First-principles data

monoclinic TiVO4 [#11] (-2% strain applied along the [010] axis) was studied in DFT-PBEsol (remark: doubtful: the gap is so narrow that the bands may be crossed or inverted), where its theoretical band gap equals 0.12 eV.
Within DFT-PBEsol, orthorhombic Ni3Ag3GaBi [#25] (P = 10 GPa) is found to have a maximum first-shell bond length around silver of 2.814 Å and a volume change of -10.70 %.
β-Si3N4 (-0.75% (10-10) biaxial strain) was studied in GFN1-xTB (tight binding), where its directionally averaged hole effective mass (harmonic mean) equals 1.708 m₀, its strain energy Es equals 1.388 meV/atom and its mean in-plane stress (negative in compression) equals -2.640 GPa.
Cd2SSe [P3m1] (+1.5% uniaxial strain along [0001]) was studied in DFT-PBEsol, where its strain averaged over the two transverse directions equals -0.481 %.
Within DFT-PBE, tetragonal Sc2PbSnO6 [#123] is found to have a volume of 13.7 Å³ per atom.
monoclinic ordered PbGeSe1.5Te1.5 [#8] (+1.5% strain applied along the [010] axis) was studied in PET-OMat-S (machine-learned potential), where its strain energy Es equals 0.421 meV/atom and its applied uniaxial stress (σ > 0 for tension) equals 0.318 GPa.
Within DFT-PBE, R8 Ge [R-3] (at 2.5 GPa) is found to have an a-axis lattice constant of 9.901 Å, a cell parameter along the c axis of 5.866 Å, a D_calc of 5.812 g/cc, an average nearest-neighbor distance of 2.493 Å and a mean bond length between the Ge site and its 4 nearest neighbours of 2.502 Å. In the lab, Ge (diamond, Fd-3m) at ambient pressure shows a density of 5.35 g/cm³ (293 K).
cubic LaAs [#225] (in the LaP lattice) was studied in DFT-r2SCAN (remark: doubtful), where its density of states N(E) averaged over approximately EF ± 0.2 eV equals 0.072 states/eV per atom.
otavite (CdCO3) [#167] (+1.5% (10-10) biaxial strain) was studied in DFT-PBE, where its me* equals 0.56 m₀.
tetragonal VW4Si10 [#139] (P = 6 GPa) was studied in DFT (LDA), where its density of states N(E) averaged over approximately EF ± 0.4 eV equals 0.208 states/eV per atom.
hexagonal CdSe (+1% strain applied along the [0001] axis) was studied in PET-OMat-S (machine-learned potential), where its volume equals 30.0 Å³ per atom. When unstrained CdSe (P63mc) is measured, the volume is 28.05 Å³/atom (diffraction).
rhombohedral TiNaTeSe [#160] (P = 8 GPa) was studied in DFT-PBEsol, where its density of states N(E) averaged over approximately EF ± 0.2 eV equals 0.621 states/eV per atom and its Fermi velocity averaged over the Fermi surface equals 3.259 10⁵ m/s.
trigonal ordered MoS1.5Se0.25Te0.25 [#156] was studied in GFN1-xTB (tight binding) (remark: doubtful: it relaxed to a cell whose proportions differ from the given one's by over 8%), where its volume equals 18.3 Å³ per atom.
Within MACE-MPA-0 (machine-learned potential), hexagonal TaWCo6 [#187] (-0.75% (0001) biaxial strain) is found to have a volume of 11.8 Å³ per atom.
A 2D sheet of PdTaNbS6 (isotropic in-plane strain of +4%) was studied in DFT-PBEsol, where its E_vac − EF equals 5.71 eV.
Within DFT-r2SCAN, cubic CoCu2 [#225] is found to have a density of states N(E) averaged over approximately EF ± 0.2 eV of 0.397 states/eV per atom, a DOS spin polarization near EF of -26.87 % and a maximum atom-resolved spin moment of 1.922 Bohr magnetons.
tetragonal Ba3HfPb2O9 [#123] was studied in DFT-PBE, where its theoretical band gap equals 0.00 eV.
orthorhombic TaMo2Si6 [#21] was studied in PET-OMat-S (machine-learned potential), where its E_f equals -0.45 eV atom⁻¹.
Within DFT-PBE, monoclinic Cd3In2GeO8 [#8] (+0.75% (001) biaxial strain) is found to have a maximum first-shell bond length around oxygen of 2.264 Å and a strain along the (001) plane normal of -1.177 %.
tetragonal ordered Hf0.25Zr0.75O2 [#115] ((001)-plane biaxial strain: +1.5%, cell clamped out of plane) was studied in PET-OMat-S (machine-learned potential), where its strain energy Es equals 8.809 meV/atom and its mean in-plane stress (negative in compression) equals 7.899 GPa.
rhombohedral ordered Ga0.2Al0.8P0.8As0.2 [#160] was studied in GFN1-xTB (tight binding) (remark: without LO-TO splitting), where its ω_max(Γ) equals 424 1/cm.
Within DFT-PBEsol, AgGaOS [P3m1] (at 5 GPa) is found to have an a-axis lattice constant of 3.260 Å, a cell parameter along the c axis of 6.696 Å, a D_calc of 6.080 g/cc, an average nearest-neighbor distance of 2.108 Å, a min. Ag–1NN distance of 2.278 Å and a maximum first-shell bond length around silver of 2.480 Å.
rhombohedral Li2HCl [#166] (+2% strain applied along the [1-100] axis) was studied in rev-vdW-DF2, where its volume equals 13.3 Å³ per atom.
rhombohedral ordered Ga0.5Al1.5O3 [#146] (+2.4% (0001) biaxial strain) was studied in PBE+D3, where its me* equals 0.34 m₀.
Au2PbPSb [Amm2] was studied in DFT-PBEsol, where its volume equals 25.4 Å³ per atom.
Within DFT-PBEsol, trigonal ordered K1.5Na0.5SO4 [#164] is found to have a minimum optical phonon frequency ω_min at the Γ point (imaginary modes negative) of 36.06 1/cm, an average electronic part of the relative permittivity of 2.371, a directionally averaged long-wavelength refractive index of 1.540 and an optical birefringence (extraordinary minus ordinary) of 0.014. When it is measured, the refractive index is 1.491 (glaserite, at 589 nm, in the basal plane) and the size of the birefringence is 0.006 (glaserite).
monoclinic Ge6SSe2Te3 [#5] was studied in DFT-PBE (remark: doubtful: the gap is so narrow that the bands may be inverted), where its me* equals 0.16 m₀.
Within DFT-PBEsol, fluorite PrO2 (P = 8 GPa) (remark: without LO-TO splitting) is found to have an ω_max(Γ) of 456 1/cm.
rhombohedral ordered Cs0.5Na0.5Cl0.5I0.5 [#160] was studied in PET-OMAD-S (machine-learned potential), where its minimum optical phonon frequency ω_min at the Γ point (imaginary modes negative) equals 50.52 1/cm.
Within DFT-r2SCAN, orthorhombic Zn2CdS3 [#36] is found to have an a-axis lattice constant of 11.77 Å, a cell length b of 6.800 Å, a cell parameter along the c axis of 6.396 Å, a D_calc of 4.403 g/cc and an average nearest-neighbor distance of 2.370 Å.
Within DFT (LDA), tetragonal PdAg3 [#139] (+3% strain applied along the [001] axis) is found to have a density of states N(E) averaged over approximately EF ± 0.2 eV of 0.291 states/eV per atom, a Fermi velocity averaged over the Fermi surface of 9.934 10⁵ m/s, a strain energy Es of 2.754 meV/atom and an applied uniaxial stress (σ > 0 for tension) of 2.155 GPa.
Within MACE-MPA-0 (machine-learned potential), orthorhombic ordered In0.5Ga0.5Se [#23] (+1% strain applied along the [010] axis) is found to have a volume of 26.9 Å³ per atom.